PbB2HfSe6 (No. 148) was studied in r2SCAN, where its atomic volume equals 25.3 Å³/atom.
zinc-blende gallium antimonide was studied in AM05, where its atomic volume equals 28.8 Å³/atom.
PbCrF6 (No. 166) was studied in SOGGA11 (remark: doubtful: it relaxed to a cell whose proportions differ from the given one's by over 8%), where its atomic volume equals 18.2 Å³/atom.
Within PBEsol, CaScCu2Pb2 (No. 164) is found to have an atomic volume of 21.4 Å³/atom.
ordered Hf0.5Zr0.5O2 (No. 65) ((100) in-plane biaxial strain of +0.5%) was studied in r2SCAN-L, where its atomic volume equals 12.8 Å³/atom.
Within HSE06, Ti2IrAl3 (No. 166) is found to have an atomic volume of 15.3 Å³/atom.
Within rVV10, SBr (No. 41) (remark: doubtful: it relaxed to a cell whose proportions differ from the given one's by over 8%) is found to have an atomic volume of 28.3 Å³/atom. As measured, it has a volume of 30.02 Å³/atom (diffraction).
PdAuIn2 (No. 71) was studied in PBEsol, where its atomic volume equals 18.3 Å³/atom.
Within LDA, Al4TiSnO10 (No. 38) is found to have an atomic volume of 10.4 Å³/atom.
Within MACE-MPA-0 (machine-learned potential), MoMnFeAl (No. 99) ((100) in-plane biaxial strain of +3.6%) is found to have an atomic volume of 13.3 Å³/atom.
Within PET-OMAD-S (machine-learned potential), ordered Cd0.2Hg0.4Zn0.4S (No. 160) is found to have an atomic volume of 22.7 Å³/atom.
Within PBEsol, PbSi2Ge2 (No. 8) is found to have an atomic volume of 24.5 Å³/atom.
YScInN3 (No. 44) ((001) in-plane biaxial strain of -1.5%) was studied in PBEsol, where its atomic volume equals 12.5 Å³/atom.
Within LDA, 4H-zinc sulphide (uniaxially strained by +2% along [11-20]) is found to have an atomic volume of 18.9 Å³/atom. In the lab, unstrained ZnS (4-layer polytype, P63mc) shows a volume of 19.81 Å³/atom (diffraction).
ordered Mg0.2Cd0.8Te (No. 44) was studied in PBEsol, where its atomic volume equals 34.0 Å³/atom.
Within Stillinger-Weber (force field), ordered HgSe0.125Te0.875 (No. 156) is found to have an atomic volume of 33.0 Å³/atom.
Within LDA, HfPtPd2 (P4/mmm) is found to have an atomic volume of 15.2 Å³/atom.
Ti2Ag3 (No. 12) was studied in PBEsol, where its atomic volume equals 16.5 Å³/atom.
NaGaSn (No. 194) was studied in SevenNet-l3i5 (machine-learned potential) (remark: doubtful: it relaxed to a cell whose proportions differ from the given one's by over 8%), where its atomic volume equals 27.9 Å³/atom.
MoV2S6 (No. 148) (uniaxially strained by +2.4% along [11-20]) was studied in rVV10, where its atomic volume equals 18.0 Å³/atom.
ordered PbMgS0.5TeSe0.5 (No. 38) was studied in rSCAN, where its atomic volume equals 29.5 Å³/atom.
Within SG4, ordered HgSn0.5Si0.5As2 (No. 82) ((001) in-plane biaxial strain of +1%) is found to have an atomic volume of 26.0 Å³/atom.
Within LDA, ZrTe2S (No. 11) is found to have an atomic volume of 24.6 Å³/atom.
cubic rhenium trioxide (No. 221) was studied in vdW-DF, where its atomic volume equals 13.8 Å³/atom. Experimentally, it has a volume of 13.02 Å³/atom (diffraction).
Within HSE06, ZrCo4Cu (No. 216) (remark: doubtful) is found to have an atomic volume of 13.6 Å³/atom.
Within MACE-MPA-0 (machine-learned potential), Li3InMn4Sn4 (No. 107) is found to have an atomic volume of 20.2 Å³/atom.
HgPb2I3Cl (Cm) was studied in PBEsol, where its atomic volume equals 44.4 Å³/atom.
ordered Sn0.125Ge0.25Si0.625 (No. 111) (uniaxially strained by -1% along [001]) was studied in LAK, where its atomic volume equals 23.0 Å³/atom.
Within r2SCAN, LaNbO4 (Cmc21) is found to have an atomic volume of 13.7 Å³/atom. In experiments on LaNbO4 (C2/c), the volume is 13.85 Å³/atom (diffraction).
Within PET-OMAD-S (machine-learned potential), AuPd2In (No. 123) is found to have an atomic volume of 16.2 Å³/atom.
Ga2O3 (R-3) (at 3 GPa) was studied in r2SCAN, where its atomic volume equals 9.9 Å³/atom. When Ga2O3 (C2/m) at ambient pressure is measured, the volume is 10.44 Å³/atom (273 K, diffraction).
LaBiFeAlO6 (No. 146) was studied in r2SCAN (remark: not the ground state), where its atomic volume equals 11.6 Å³/atom.